DFT results

With r2SCAN, we obtain for Ag<sub>2</sub>InGaS<sub>4</sub> [I-42m] a formation enthalpy of -0.59 eV/atom.
With TPSS, we obtain for SrBi<sub>2</sub>TiO<sub>6</sub> [R3] (pressurized to 12 GPa) (remark: doubtful) an electron effective mass of 0.85 mₑ.
Calculations on YTlSe2 [R-3m] with PET-OMat-S (machine-learned potential) yield a polycrystalline shear modulus in the Voigt-Reuss-Hill approximation of 23.07 GPa, a polycrystalline Young's modulus (Hill) of 57.94 GPa, an elastic constant C<sub>11</sub> of 71.24 GPa, an elastic constant C<sub>12</sub> of 20.67 GPa, an elastic constant C<sub>13</sub> of 25.59 GPa and an elastic constant C<sub>33</sub> of 70.18 GPa.
Calculations on Cd<sub>4</sub>MnS<sub>4</sub>Se [I-4] (magnetic moments reversed on every other (101) plane) with HSE06 yield a maximum atom-resolved spin moment of 4.465 Bohr magnetons.
Calculations on niobium monoboride (NbB) [I4<sub>1</sub>/amd] (pressurized to 10 GPa) with r2SCAN yield a volume per atom of 11.0 Å^3/atom. Experiment gives NbB (Cmcm) at ambient pressure a volume of 11.39 Å³/atom (diffraction).
Calculations on KScBi<sub>2</sub>O<sub>6</sub> [R3] (R3 configuration, 25% heteroatomic pairs) with SevenNet-l3i5 (machine-learned potential) yield an energy relative to the R3 ordering with 100% unlike pairs of -12.28 meV per atom.
Calculations on NbIrSi [F-43m] with PBEsol yield a minimum optical phonon frequency ω<sub>min</sub> at the Γ point (imaginary modes negative) of 234.8 cm^-1 and an optical anisotropy Δn (n<sub>e</sub> − n<sub>o</sub>) of 0.000.
With r2SCAN, we obtain for Mn<sub>2</sub>Ni<sub>3</sub>Au<sub>3</sub> [Pmmm] a bulk modulus B of 165 GPa.
With PBEsol, we obtain for ZrCu<sub>2</sub>Ga [P6<sub>3</sub>/mmc] a calculated band-gap energy of 0.00 eV.
Calculations on Hf<sub>2</sub>Zr<sub>2</sub>S<sub>5</sub>Se<sub>3</sub> [Pm] (+3% shear deformation between [100] and [010]) with r2SCAN+D3(BJ) yield an electron effective mass of 0.48 mₑ.
Calculations on As<sub>2</sub>STe<sub>2</sub> [R-3m] with HSE06 yield a calculated smallest direct gap of 1.042 eV.
With PBEsol, we obtain for CaFe2Si2 [I4/mmm] (-3% uniaxial strain along [001], other dimensions held) an average nearest-neighbor distance of 2.399 Å, a distance from iron to the closest atom in its first coordination shell of 2.242 Å and a longest Fe–neighbour distance in the first coordination sphere of 2.242 Å.
With MS2, we obtain for Pd<sub>3</sub>In [Pm-3m] a volume per atom of 15.7 Å^3/atom.
Calculations on CaNiAl<sub>4</sub>Ge<sub>2</sub> [R-3m] with r2SCAN yield a volume per atom of 18.9 Å^3/atom.
With PBEsol+DMFT, we obtain for CoPt<sub>4</sub>Cu<sub>3</sub> [P3m1] a largest persistent d-electron local moment in the paramagnet of 1.604 Bohr magnetons, a max. d-shell μ<sub>inst</sub> of 1.927 Bohr magnetons and a quasi-particle mass in units of the bare band mass of 2.751.
Calculations on Co<sub>5</sub>CuAg<sub>6</sub> [Cmmm] with BLYP yield a magnetic moment per atom of 0.71 Bohr magnetons per atom.
Calculations on BaSrS2O8 [P-3m1] with HSE06 yield a formation enthalpy of -2.38 eV/atom.
Calculations on Ba<sub>3</sub>SrGe<sub>2</sub>O<sub>6</sub> [P-3m1] with HSE06 yield a volume per atom of 18.6 Å^3/atom.
Calculations on NiS2 [P63mc] (-1.2% uniaxial strain along [11-20]) with LDA yield a calculated band-gap energy of 0.00 eV. Experiment gives unstrained NiS2 (Pa-3) a band gap of 0.27 eV.
Calculations on C<sub>4</sub>H<sub>4</sub>I<sub>2</sub>HgN<sub>2</sub> [C2/c] with rVV10 yield a volume per atom of 16.7 Å^3/atom.
Calculations on SrRuAs [P4/nmm] with HSE06+D3(BJ) yield an average DOS within approximately ±0.2 eV of the Fermi level of 0.519 states/eV per atom, a polycrystalline shear modulus in the Voigt-Reuss-Hill approximation of 37.69 GPa, a polycrystalline Young's modulus (Hill) of 86.27 GPa, an elastic constant C<sub>11</sub> of 169.2 GPa, an elastic constant C<sub>12</sub> of 48.56 GPa and an elastic constant C<sub>13</sub> of 22.03 GPa.
With r2SCAN, we obtain for Ba<sub>4</sub>SbTe<sub>2</sub>F [I4/mmm] a formation enthalpy of -2.08 eV/atom.
With r2SCAN, we obtain for Pt8Ge [I4/mmm] a volume per atom of 15.2 Å^3/atom.
With PBEsol, we obtain for La<sub>2</sub>Zn<sub>5</sub>Al<sub>3</sub> [P-4m2] (pressurized to 3 GPa) a volume per atom of 18.7 Å^3/atom.